Computed values

(10-11)-oriented trigonal Ga2UO6 surface (P-31m) by band alignment in G0W0 (on r2SCAN's bands) => ionisation energy by G0W0 9.15 eV, electron affinity by G0W0 5.18 eV
LiGaSnO4 (P4122), (100) surface by band alignment in G0W0 (on r2SCAN's bands) => ionisation energy by G0W0 7.87 eV, electron affinity by G0W0 at the most stable face 2.98 eV
(10-11)-oriented trigonal cadmium metaarsenate surface (P-31m) by band alignment in G0W0 (on r2SCAN's bands) => ionisation energy by G0W0 9.88 eV, electron affinity by G0W0 at the most stable face 4.96 eV
(001)-oriented monoclinic niobium dioxide bromide surface (P2_1/m) by band alignment in G0W0 (on r2SCAN's bands) => ionisation energy by G0W0 8.59 eV, electron affinity by G0W0 5.18 eV
(110)-oriented cubic Tl3VSe4 surface (I-43m) by band alignment in G0W0 (on r2SCAN's bands) => ionisation energy by G0W0 5.99 eV, electron affinity by G0W0 at the most stable face 3.47 eV
(011)-oriented monoclinic Li8HgCd3Cl16 surface (P2/m) by band alignment in G0W0 (on r2SCAN's bands) => ionisation energy by G0W0 8.62 eV, electron affinity by G0W0 at the most stable face 3.19 eV
wurtzite AlSb (P63mc), (10-10) surface by band alignment in G0W0 (on r2SCAN's bands) => ionisation energy by G0W0 5.62 eV, electron affinity by G0W0 at the most stable face 3.72 eV [experiment: AlSb (F-43m): ionisation energy = 5.2 eV; AlSb (cubic, F-43m): electron affinity = 3.6 eV]
(001)-oriented triclinic Mo2O5Cl2 surface (P-1) by band alignment in G0W0 (on r2SCAN's bands) => ionisation energy by G0W0 9.38 eV, electron affinity by G0W0 6.19 eV
(11-20)-oriented rhombohedral NbIO6 surface (R-3) by band alignment in G0W0 (on r2SCAN's bands) => ionisation energy by G0W0 9.35 eV, electron affinity by G0W0 6.01 eV
(10-14)-oriented rhombohedral Ba2HgTeO6 surface (R-3) by band alignment in G0W0 (on r2SCAN's bands) => ionisation energy by G0W0 7.39 eV, electron affinity by G0W0 at the most stable face 5.36 eV
(10-14)-oriented rhombohedral Be4GaAsTe4 surface (R3m) by band alignment in G0W0 (on r2SCAN's bands) => ionisation energy by G0W0 6.36 eV, electron affinity by G0W0 at the most stable face 3.93 eV
KAs4O6Cl (Fmm2), (010) surface by band alignment in G0W0 (on r2SCAN's bands) => ionisation energy by G0W0 5.61 eV, electron affinity by G0W0 at the most stable face 1.42 eV
(0001)-oriented trigonal LiTiON surface (P-3m1) by band alignment in G0W0 (on r2SCAN's bands) => ionisation energy by G0W0 5.58 eV, electron affinity by G0W0 at the most stable face 3.22 eV
(001)-oriented tetragonal antimony(III) oxychloride surface (P4/nmm) by band alignment in G0W0 (on r2SCAN's bands) => ionisation energy by G0W0 8.07 eV, electron affinity by G0W0 at the most stable face 4.97 eV
(111)-oriented monoclinic mercuric tungstate surface (C2/c) by band alignment in G0W0 (on r2SCAN's bands) => ionisation energy by G0W0 8.51 eV, electron affinity by G0W0 at the most stable face 4.47 eV
(11-20)-oriented rhombohedral Be4TeSe3 surface (R3m) by band alignment in G0W0 (on r2SCAN's bands) => ionisation energy by G0W0 6.14 eV
(001)-oriented orthorhombic Ge2SeS surface (Pmc2_1) by band alignment in G0W0 (on r2SCAN's bands) => ionisation energy by G0W0 5.58 eV, electron affinity by G0W0 at the most stable face 3.85 eV [experiment: Ge2SeS (alloy, Pnma): ionisation energy = 5.6 eV (XPS)]
(-131)-oriented triclinic Pb3Mg4TiO12 surface (P1) by band alignment in G0W0 (on r2SCAN's bands) => ionisation energy by G0W0 8.40 eV, electron affinity by G0W0 at the most stable face 5.48 eV
(10-10)-oriented hexagonal caesium magnesium chloride surface (P6_3/mmc) by band alignment in G0W0 (on r2SCAN's bands) => ionisation energy by G0W0 8.49 eV, electron affinity by G0W0 at the most stable face -0.10 eV
(010)-oriented orthorhombic BaSbO2I surface (Cmcm) by band alignment in G0W0 (on r2SCAN's bands) => ionisation energy by G0W0 7.54 eV, electron affinity by G0W0 at the most stable face 3.26 eV
RbYO2 (R-3m), (10-14) surface by band alignment in G0W0 (on r2SCAN's bands) => ionisation energy by G0W0 5.40 eV, electron affinity by G0W0 at the most stable face -0.63 eV
(001)-oriented orthorhombic aluminum oxide chloride surface (Pmmn) by band alignment in G0W0 (on r2SCAN's bands) => ionisation energy by G0W0 10.22 eV, electron affinity by G0W0 at the most stable face 1.05 eV
(11-20)-oriented trigonal Cd2SnF6 surface (P-31m) by band alignment in G0W0 (on r2SCAN's bands) => ionisation energy by G0W0 7.31 eV, electron affinity by G0W0 at the most stable face 2.64 eV
(100)-oriented orthorhombic ZnBeTe2 surface (Pmc2_1) by band alignment in G0W0 (on r2SCAN's bands) => ionisation energy by G0W0 6.08 eV, electron affinity by G0W0 at the most stable face 3.22 eV